Calculated properties

cubic CsHgCl3 (space group Pm-3m) by MACE-MPA-0 (machine-learned potential) -> lowest Γ-point phonon frequency excluding acoustic modes (imaginary reported as negative) 37.18 cm-1
Be3ZnO4 (space group Amm2), +1.5% uniaxial strain along [010] by DFT (PBEsol) -> harmonic average of the effective mass of holes over crystal directions 1.297 mₑ
cassiterite (tin(IV) oxide), (110) in-plane biaxial strain of -2.4% by DFT (PBEsol) -> volume 11.7 Å³/atom [experiment: unstrained SnO2 (P42/mnm): volume 11.92 Å³/atom (diffraction)]
MgZnSe2 (space group P3m1) by DFT (PBEsol) -> volume 24.2 Å³/atom
BaCr2Si2O8 (space group P-3m1) by PBE+U -> formation energy per atom -2.76 eV per atom
GeGa2Te4 (space group I-4m2) by DFT (PBEsol) -> formation energy per atom -0.08 eV per atom
YAl2InN4 (space group P2/m) by PET-MAD-S 1.6 (machine-learned potential) -> bulk modulus K 207 GPa
Ta2C (space group Fd-3m) by DFT (PBE) -> density ρ 14.77 g/cc, mean nearest-neighbor separation 2.186 Å, a 8.762 Å, mean distance between the tantalum site and the 3 closest atoms 2.186 Å [experiment: Ta2C (phase not stated): density 15.1 g/cm³ (298 K, specific gravity relative to water)]
tantalum(III) nitride (TaN) (space group I41md) by PET-OMat-S (machine-learned potential) -> volume 11.0 Å³/atom [experiment: TaN (P6/mmm): volume 11.28 Å³/atom (diffraction)]
PdAuSn8 (space group C222), (001) in-plane biaxial strain of -0.75% by DFT (PBEsol) (remark: doubtful) -> electronic DOS in a window of about ±0.2 eV centered on the Fermi energy 0.429 states/eV per atom, total energy per atom referenced to zero strain 0.986 meV per atom
2H-tungsten(IV) selenide, +2% (0001) biaxial strain, out-of-plane dimension fixed by GFN1-xTB (tight binding) -> total energy per atom referenced to zero strain 9.346 meV per atom, average of the two in-plane principal stresses (tension taken as positive) 3.804 GPa
Pb2ZrHfO6 (space group P4mm) by DFT (PBEsol) -> volume 14.2 Å³/atom
CuNi2O3 (space group P-3m1) by DFT (PBE) -> electronic DOS in a window of about ±0.2 eV centered on the Fermi energy 0.433 states/eV per atom, largest atomic spin magnetic moment 1.318 μB
Er3Cr4Pd8 (space group Fm-3m) by DFT (PBE) -> formation energy per atom -0.36 eV per atom
BCT-zinc monoxide by MACE-MPA-0+D3(BJ) (machine-learned potential) -> volume 12.7 Å³/atom [experiment: ZnO (P63mc): volume 11.90 Å³/atom (298 K, diffraction)]
KTaS3 (space group Pm-3m) by revTPSS -> electronic DOS in a window of about ±0.2 eV centered on the Fermi energy 0.335 states/eV per atom